DFT results

Crystal  Symmetry  System  Theory  Remark  Calculated energy gap [eV]  observed
ordered NbWS3.5Se0.5  P3m1, trigonal  [1-100]–[0001] shear strain: +5.4%  rev-vdW-DF2  -  0.00  -
V3Pd2Pt  P4/mmm, tetragonal  +2.4% [110] uniaxial strain, lateral dimensions fixed  r2SCAN meta-GGA  -  0.00  -
PbBi2HfO6  R3, rhombohedral  -  AM05  -  2.22  -
HfV3  P4/nmm  -  DFT-LDA  -  0.00  -
CoPdZrSi2  F222, orthorhombic  ordered, space group F222  HSE06 hybrid DFT  -  0.00  -
SrPbZn2O2S2  P3m1, trigonal  -  r²SCAN+rVV10  -  2.70  -
CO2  Pbcn  at 2 GPa  HSE06+D3  -  8.48  -
Y4C3  I-43d, cubic  -  GW (G0W0@HSE06)  -  1.10  -
Y4CNS2  P2/m, monoclinic  biaxially strained by +1.6% in the (001) plane  GGA-PBEsol  -  0.00  -
cubic perovskite TlCdF3  -  -  HSE06 hybrid DFT  doubtful: two programs disagree under PBEsol  5.47  -
Mg2Co3Ga  R-3m, rhombohedral  -  TPSS  -  0.00  -
Pt3S2Se2Te2  P3m1  -  vdW-DF  -  0.00  -
hcp Ru  -  -  SCAN+rVV10  -  0.00  band gap 0 eV (a metal, no gap)
KBa2O6Cl  R-3m  -  HSE06 hybrid DFT  -  3.96  -
Rb2CaMgBi2  P-4m2  -  HSE06 hybrid DFT  -  1.06  -
Hf2ZrCr3N6  P-62m, hexagonal  in the Hf2ZrMo3N6 lattice  r2SCAN meta-GGA  -  0.00  -
WPt5  P4/mmm  at 5 GPa  r2SCAN meta-GGA  -  0.00  -
Ti5WCo4  P4/mmm, tetragonal  under 4 GPa  optB86b-vdW  -  0.00  -
InAl4N4As  I-4, tetragonal  -  GGA-PBEsol  -  1.46  -
Mn3Fe2Pt  P3m1, trigonal  -  HISS  not the ground state  0.00  -
α-N  Pa-3, cubic  -3.6% [110] uniaxial strain, lateral dimensions fixed  HSE06+D3(BJ)  -  9.30  N2 (Pa-3): optical gap 8.5 eV (film, 6 K, VUV absorption)
C26H10F4S4  P21/c, monoclinic  under 2 GPa  HSE06+D3(BJ)  doubtful: the cell isn't fully relaxed  2.60  -
GeAsSe  Pnna, orthorhombic  -  DFT-LDA  -  1.40  -
BaNb5O8  P4/m  +1.5% biaxial strain in the (001) plane  mBEEF  -  0.00  -
C10H7F2N3O  P-1, triclinic  under 1.5 GPa  HSE03  -  3.91  -
Ag2CdGeSeTe3  P1, triclinic  -  HSE06 hybrid DFT  doubtful: a label or description may not fit the structure that was computed  0.58  -
BaMn2Ge2  I4/mmm, tetragonal  alternating spin-up and spin-down (100) planes  vdW-DF2  -  0.00  -
HgPbSSe  P2/m, monoclinic  under 3 GPa  GGA-PBEsol  -  0.00  -
CrPt4Ni3  I4/mmm, tetragonal  -2.4% [001] uniaxial strain  HSE06 hybrid DFT  -  0.00  -
Ba2Au3In4Ga  P-4m2, tetragonal  -  r²SCAN+rVV10  -  0.00  -
CaTa2O6  P4/mmm  -  HSE06 hybrid DFT  -  3.53  CaTa2O6 (phase not stated): band gap 4.0 eV
ordered Cu4Sn0.5Ge0.5  P422, tetragonal  -0.5% [110] uniaxial strain  r2SCAN meta-GGA  -  0.00  -